Computed values

VCrFeGa (space group F-43m) was studied in PBEsol+DMFT, where its largest lasting moment of a d shell in the paramagnet equals 1.534 μB and its largest instantaneous moment of a d shell equals 2.443 μB. The neutral F vacancy (site 3 of 3) in monoclinic CuZnF5 (space group No. 15) (28-atom cell) was studied in HSE12 (remark: not the ground state), where its theoretical gap between filled and empty levels equals 1.397 eV, its net spin moment of the cell equals 7 μB and its largest spin moment on one atom equals 1.356 μB. CaMgN12 (space group F222) was studied in DFT-PBEsol, where its theoretical band gap equals 3.07 eV. Be substituting for S in GaS (space group R-3m) (1 in 14) was studied in GW (G₀W₀@r²SCAN), where its theoretical widest gap near the Fermi level equals 2.114 eV and its theoretical gap between filled and empty levels equals 2.114 eV. Experimentally, GaS (3-layer polytype, R-3m) has a band gap of 2.55 eV (film, room-temperature photoluminescence). cubic ReSeTe (space group No. 216) was studied in hybrid DFT (HSE06), where its theoretical band gap equals 0.60 eV. Within DFT-PBEsol, monoclinic TaNb4Se2S2 (space group No. 12) is found to have a volume of 17.5 Å³/atom. Within PBEsol+DMFT, tetragonal Ca4Cd3CuO8 (space group No. 139) is found to have a largest lasting moment of a d shell in the paramagnet of 0.775 μB and a largest instantaneous moment of a d shell of 0.922 μB. A neutral As vacancy in HfAsO4F (space group C2/m) (28-atom cell, from the pure elements) was studied in DFT (r2SCAN), where its formation energy equals 9.73 eV. Within hybrid DFT (HSE06), monoclinic lutetium pyrosilicate (Lu2Si2O7) (space group No. 14) is found to have a shortest distance between two atoms of 1.623 Å. Within r²SCAN+SOC, the (100) surface of orthorhombic Ba2SrAg (space group No. 62) (8.5 Å film) is found to have a surface energy of 0.43 J/m2. Within hybrid DFT (HSE06), the (100) surface of TiV2WN2 (space group Imm2) (3.9 Å film) is found to have a work function of 3.42 eV. monoclinic ordered Ta1.25Nb0.75N3 (space group No. 6) was studied in r²SCAN+SOC, where its theoretical band gap equals 0.00 eV.